Simulation summary

Q: What does DFT-r2SCAN give for SiMo4Ge7 (Pm) (+4.5% biaxial strain in the (001) plane)?
A: The mean atomic volume is 16.6 Å^3/atom.

Task: estimate the DFT-PBE result for FeAsP (P4₁2₁2).
Answer: mean atomic volume 16.1 Å^3/atom

Q: What does PET-MAD-S 1.6 (machine-learned potential) give for CaSnH₄ (P6̄m2) (remark: doubtful: it relaxed to a cell whose proportions differ from the given one's by over 8%)?
A: The mean atomic volume is 11.1 Å^3/atom.

Task: estimate the DFT-PBE result for Ru₃Nb₂N₅ (R3̄m).
Answer: mean atomic volume 10.2 Å^3/atom

In the lab, InGaO3 (P63/mmc) shows a volume of 11.42 Å³/atom (diffraction).
Task: estimate the DFT-PBEsol result for InGaO₃ (R32).
Answer: mean atomic volume 11.2 Å^3/atom

Task: estimate the WC result for full-Heusler VFe₂Al (+1% (110) biaxial strain).
Answer: mean atomic volume 11.5 Å^3/atom

Task: estimate the RPBE result for ordered CdS₀.₅Se₀.₅ (P4̄m2) (+1.5% (001) biaxial strain).
Answer: mean atomic volume 29.1 Å^3/atom

Task: estimate the MACE-MPA-0 (machine-learned potential) result for Ru4Ir (Cm) (-3% uniaxial strain along [010]).
Answer: mean atomic volume 13.8 Å^3/atom

Task: estimate the DFT-PBEsol result for ordered Sn₀.₇₅Si₁.₂₅C (P3m1).
Answer: mean atomic volume 16.0 Å^3/atom

Q: What does DFT-PBEsol give for Na₂Mg₂CS (P4mm)?
A: The mean atomic volume is 18.0 Å^3/atom.

In experiments on InAs (F-43m), the volume is 27.79 Å³/atom (diffraction).
Task: estimate the GFN1-xTB (tight binding) result for rock-salt InAs (Fm3̄m).
Answer: mean atomic volume 19.5 Å^3/atom

Task: estimate the PET-MAD-S 1.6 (machine-learned potential) result for Pb₂SnTiO₆ (I4/m) (+1% (100) biaxial strain).
Answer: mean atomic volume 13.0 Å^3/atom

Task: estimate the BLYP result for K₂Zn₃N₂Te (P6/mmm) (at 1.5 GPa).
Answer: mean atomic volume 25.5 Å^3/atom

Q: What does PET-OMat-S (machine-learned potential) give for Ga₄Al₄N₇As (Pm) (at 4.5 GPa)?
A: The mean atomic volume is 12.1 Å^3/atom.

Experiment gives BaTiO3 (P4mm) at ambient pressure a volume of 12.86 Å³/atom (diffraction).
Task: estimate the rigid-ion Morse (force field) result for tetragonal perovskite BaTiO₃ (at 4 GPa) (remark: doubtful).
Answer: mean atomic volume 12.5 Å^3/atom

As measured, unstrained TaN (P-62m) has a volume of 11.34 Å³/atom (diffraction).
Task: estimate the MACE-MPA-0 (machine-learned potential) result for TaN (P-62m) (+0.8% uniaxial strain along [0001]).
Answer: mean atomic volume 11.2 Å^3/atom

Q: What does rigid-ion Morse (force field) give for GeSiO4 (F-43m)?
A: The mean atomic volume is 18.9 Å^3/atom.

Task: estimate the DFT-PBE result for MgTi₁₁Si₈ (P4/m) (-0.8% (001) biaxial strain).
Answer: mean atomic volume 15.3 Å^3/atom

Measurements on unstrained Ge (Fd-3m) find a volume of 22.64 Å³/atom (298 K, diffraction).
Q: What does GFN1-xTB (tight binding) give for 4H-Ge (+2.25% (101̄0) biaxial strain)?
A: The mean atomic volume is 25.1 Å^3/atom.

In the lab, TlInS2 (P63/mmc) shows a volume of 23.63 Å³/atom (diffraction).
Task: estimate the DFT (LDA) result for TlSe-type TlInS₂.
Answer: mean atomic volume 23.7 Å^3/atom

Task: estimate the DFT-PBEsol result for Fe6AgSn4 (R-3m).
Answer: mean atomic volume 15.3 Å^3/atom

Experiment gives MoN (P63mc) a volume of 10.01 Å³/atom (diffraction).
Task: estimate the DFT-PBEsol result for δ3-MoN.
Answer: mean atomic volume 9.8 Å^3/atom

Experiment gives unstrained C (Fd-3m) a volume of 5.67 Å³/atom (303 K, diffraction).
Q: What does GFN1-xTB (tight binding) give for C (R3̄m) (+1% axial strain in the [11̄00] direction)?
A: The mean atomic volume is 8.8 Å^3/atom.

Task: estimate the DFT-PBE result for tetragonal SrHfO₃.
Answer: mean atomic volume 14.1 Å^3/atom